First-principles data

MoW2Ge2Si4 (Imm2, #44), (010) surface, 9.8 Å film | PET-OMAD-S (machine-learned potential) | surface formation energy 2.39 J/m2
TaAsP (C2/m, #12) | GGA-PBEsol | cell volume per atom 16.5 Å3/atom
Pt (Fm-3m, #225), neutral lattice vacancy, 27-atom cell | GGA-PBEsol | density of states within about 0.4 eV of the Fermi energy 1.514 states/eV per atom
MgSiN2 (R3m), (11-20) surface, 9.3 Å film | GGA-PBE | calculated band gap 1.54 eV; vs expt.: bulk MgSiN2 (Pna21): band gap 5.6 eV (X-ray emission and absorption)
GaAlTe2 (P3m1), sheet, 2 layers | HSE06@PBE | calculated band gap 1.98 eV
Co2PtSi6 (Immm, #71), (001) surface, 5.7 Å film | GGA-PBE | electron work function 4.84 eV
Hf2TiS3Se3 (Cm), sheet, 2 layers | LDA | VBM depth below vacuum 5.81 eV
Zr2HfN3 (C2/m, #12), (100) surface, 20.6 Å film | GGA-PBE | average nearest-neighbor distance ⟨d_NN⟩ 2.234 angstrom | film thickness t from the outermost nuclear positions 18.44 angstrom | shortest interatomic distance 2.130 angstrom
Sn2Pb2Ga (P2/c, #13), (100) surface, 6.1 Å film | GGA-PBEsol | average nearest-neighbor distance ⟨d_NN⟩ 2.819 angstrom | film thickness t from the outermost nuclear positions 3.091 angstrom | shortest interatomic distance 2.762 angstrom
δ-TiN, (001) surface, 12.6 Å film | RPBE | calculated band gap 0.00 eV; vs expt.: bulk TiN (rock-salt (B1), Fm-3m): band gap 0 eV (a metal, no gap)
PbBe2LiGe (P4/nmm, #129) | GGA-PBE | lattice parameter a 3.926 angstrom | unit cell dimension c 11.07 angstrom
GaRu3 (I4/mmm, #139), (100) surface, 7.4 Å film | r²SCAN | electron work function 4.83 eV
In4GaAs2Sb3 (R3m) | MACE-MPA-0 (machine-learned potential) | ΔH_f -0.16 eV per atom
Zn3CdO4 (P3m1, #156), (11-20) surface, 5.0 Å film | GGA-PBE | calculated E_g (direct) 1.304 eV; vs expt.: Zn3CdO4 (alloy, P63mc): band gap 2.46 eV (film, near-band-edge luminescence)
ferroelectric LiTaO3 (R3c), Ru substituting for Ta, 1 in 8 | HSE06@PBE | calculated occupied-unoccupied gap 2.551 eV | total spin moment m_s of the cell 3 μ_B | maximum local spin moment 1.891 μ_B
zinc blende SiC, (110) surface, 4.6 Å film, hydrogen-capped | LDA | VBM depth below vacuum 5.24 eV